At the HSE06+D3 level, Rb2GeS3 in C2/m shows a mean atomic volume of 29.0 Å³ per atom. As measured, Rb2GeS3 (C2/m) has a volume of 30.40 Å³/atom (296 K, diffraction).

At the r²SCAN level, BiNi7S16 in R-3 shows a mean atomic volume of 16.6 Å³ per atom.

At the r²SCAN level, Th(SeO3)(SeO4) in P2_1/c shows a mean atomic volume of 15.0 Å³ per atom.

At the HSE06 level, Cu2CdGeSe2S2 in C2 shows a mean atomic volume of 21.7 Å³ per atom.